niobium / LDA / volume: 17.1 Å³ per atom [experiment: volume 18.56 Å³/atom (diffraction)]
MnFe3Ni4 (P2/m) / CHGNet 0.3.0 (machine-learned potential) / volume: 11.3 Å³ per atom
cubic potassium cadmium fluoride, under an applied pressure of 12 GPa / r²SCAN / volume: 14.8 Å³ per atom [experiment: KCdF3 (Pnma) at ambient pressure: volume 16.13 Å³/atom (diffraction)]
molybdenum trioxide (#63), under an applied pressure of 4 GPa / r2SCAN+rVV10 / volume: 11.5 Å³ per atom [experiment: MoO3 (Pnma) at ambient pressure: volume 12.68 Å³/atom (diffraction)]
boron nitride (#42), uniaxial [010] strain of -2% / r2SCAN+rVV10 / volume: 8.7 Å³ per atom [experiment: unstrained BN (F-43m): volume 5.91 Å³/atom (diffraction)]
SnSi<sub>2</sub>Ge<sub>3</sub> (#119), +2% isotropic strain within the (001) plane / GGA-PBEsol / volume: 24.0 Å³ per atom
ZnSnPAs (I212121), +1% biaxial strain in the (001) plane / GGA-PBE / volume: 25.0 Å³ per atom
Ge<sub>2</sub>ZrTiO<sub>8</sub> (#3), +0.75% isotropic strain within the (001) plane / r²SCAN / volume: 11.7 Å³ per atom
NaAgIn<sub>2</sub>S<sub>4</sub> (#12), under an applied pressure of 2 GPa / PET-MAD-S 1.6+D3(BJ) (machine-learned potential) / volume: 19.7 Å³ per atom
Ba<sub>4</sub>Zr<sub>3</sub>TaO<sub>12</sub> (#229) / LDA / volume: 14.1 Å³ per atom
Cd<sub>4</sub>S<sub>3</sub>Se (#156) / SevenNet-l3i5 (machine-learned potential) / volume: 27.1 Å³ per atom
Mg<sub>3</sub>Zn<sub>5</sub>O<sub>8</sub> (#156), uniaxial [1-100] strain of +2% / GGA-PBEsol / volume: 11.9 Å³ per atom
HfTa<sub>4</sub>NbC<sub>6</sub> (#156), uniaxial [11-20] strain of -2.4% / PET-OMat-S (machine-learned potential) / volume: 11.3 Å³ per atom
MoVC2 (P63mc), at 6 GPa / GGA-PBE / volume: 10.8 Å³ per atom
MnCoCuPb (#216) / GGA-PBEsol / volume: 14.2 Å³ per atom
SnGe2Si (Cm), -3% uniaxial strain along [100] / GGA-PBE / volume: 25.3 Å³ per atom